First-principles data

According to r2SCAN+D3(BJ)-ATM, ScIn5N6 in No. 157 has a mh* (harmonic average over directions) of 0.430 m0. At the DFT-PBE level, fluorite CdF2 (+1% biaxial strain in the (111) plane) shows a calculated lowest direct band-gap energy E_dir of 3.363 eV. In experiments on unstrained CdF2 (Fm-3m), the smallest direct gap is 8.4 eV. According to AM05, Cr2FeO4 in No. 227 (+2% biaxial strain in the (001) plane) (remark: doubtful) has a DOS within ~0.4 eV of EF of 0.472 states/eV per atom and an electron spin polarization in an energy window around EF of 88.31 %. According to DFT (LDA), GeSi2O6 in C222 (+3.6% biaxial strain in the (100) plane, other dimensions held) has a calculated lowest direct band-gap energy E_dir of 4.077 eV. According to DFT-PBE, BaHg2Si2Se7 in Pc (+3% biaxial strain in the (001) plane) has an electron band mass of 0.35 m0. At the PET-OMAD-S (machine-learned potential) level, Hf2SrBaO6 in No. 123 (+2% biaxial strain in the (001) plane) shows an atomic volume of 14 Å^3/atom. According to DFT-PBE, AuPt7 in No. 225 has a D_calc of 20.50 g/cm³, a mean nearest-neighbour distance of 2.818 Å, a lattice parameter a of 7.970 Å and an avg. NN distance at the Au site (12 neighbors) of 2.818 Å. At the DFT-PBEsol level, FeMgCaH6 in No. 216 (+1.5% biaxial strain in the (110) plane) shows an E_strained − E_unstrained of 1.278 meV atom⁻¹ and a direction-averaged in-plane stress σip (positive for tension) of 2.162 GPa. At the DFT (LDA) level, SiGe in No. 156 shows a calculated band-gap energy of 0.2 eV. Experiment gives Si0.5Ge0.5 (alloy, amorphous) an optical gap of 1.43 eV (film, hydrogenated a-Si,Ge:H, about 50 at.% Ge, magnetron sputtered, Tauc plot). According to SevenNet-l3i5 (machine-learned potential), Sn3Ge3P8 in No. 146 has a softest optical mode frequency at q = 0 (negative if unstable) of 18.22 cm⁻¹. At the r2SCAN+D3(BJ)-ATM+SOC level, MoW3S8 in No. 187 shows an atomic volume of 18 Å^3/atom. At the DFT-PBEsol level, CuAuO2 in R-3m (remark: doubtful: the run may have ended in a false, metastable or unconverged electronic or spin state) shows a DOS within ~0.2 eV of EF of 0.863 states/eV per atom, a mean magnitude of the group velocity on the Fermi surface of 2.804 10⁵ m/s and a highest spin moment of any atom of 0.004 μ_B. At the DFT (LDA) level, GaInO3 in No. 161 (-0.8% biaxial strain in the (11-20) plane) shows an atomic volume of 11 Å^3/atom. In experiments on unstrained GaInO3 (P63/mmc), the volume is 11.42 Å³/atom (diffraction). At the DFT-PBE level, CuCo2W in No. 156 (remark: doubtful: it includes the strain energy of another functional's geometry) shows a formation enthalpy of 0.3 eV atom⁻¹. At the DFT-PBEsol level, CrRb2F6 in No. 225 (+1% biaxial strain in the (001) plane) shows a magnetic moment of 0.2 μB/atom. At the PET-MAD-S 1.6 (machine-learned potential) level, Hf2Pb2P3Cl3 in No. 187 shows a softest optical mode frequency at q = 0 (negative if unstable) of -77.97 cm⁻¹. According to DFT-PBE, Al2PtCo in No. 123 has a DOS within ~0.2 eV of EF of 0.327 states/eV per atom, a mean magnitude of the group velocity on the Fermi surface of 6.803 10⁵ m/s, an electron spin polarization in an energy window around EF of 24.75 % and a highest spin moment of any atom of 0.784 μ_B. At the DFT-PBE level, CoIr in No. 6 (-3% biaxial strain in the (010) plane) shows a DOS within ~0.2 eV of EF of 1.278 states/eV per atom, an electron spin polarization in an energy window around EF of -12.81 %, a highest spin moment of any atom of 1.563 μ_B, an E_strained − E_unstrained of 41.12 meV atom⁻¹ and a direction-averaged in-plane stress σip (positive for tension) of -17.80 GPa. At the DFT (LDA) level, SnMgS3 in No. 1 (remark: doubtful: it includes the strain energy of another functional's geometry) shows a formation enthalpy of -0.8 eV atom⁻¹. At the DFT-PBEsol level, RuNiGe2 in P4/mmm (on the lattice of RuNiSi2) shows a mean nearest-neighbour distance of 2.461 Å and an avg. NN distance at the Ge site (14 neighbors) of 2.646 Å. At the DFT-PBE level, Ti2CoNiGe2 in Pmn21 (+1.2% biaxial strain in the (001) plane) shows an atomic volume of 14 Å^3/atom. According to LDA (VWN), LiNaSe in No. 129 has a mh* (harmonic average over directions) of 0.720 m0. According to DFT (r2SCAN), B2NP in Pmm2 (remark: doubtful) has a mh* (harmonic average over directions) of 0.447 m0. According to DFT (LDA), RuBi2LaO6 in No. 146 has a DOS within ~0.2 eV of EF of 0.525 states/eV per atom, an electron spin polarization in an energy window around EF of -90.90 % and a highest spin moment of any atom of 0.739 μ_B.